[PBE+D3(BJ)] hexagonal W3MoSe8 (#187): volume per atom = 19.8 Å³ per atom
[PET-OMat-S (machine-learned potential)] cubic KI (#225), pressure: 3 GPa: volume per atom = 38.6 Å³ per atom; vs expt.: KI (Fm-3m) at ambient pressure: volume 44.09 Å³/atom (diffraction)
[DFT (PBEsol)] orthorhombic Sr2ScNbO6 (#38): volume per atom = 13.2 Å³ per atom
[DFT (PBEsol)] tetragonal MnCoNi6 (#123), uniaxially strained by +1% along [001]: volume per atom = 10.7 Å³ per atom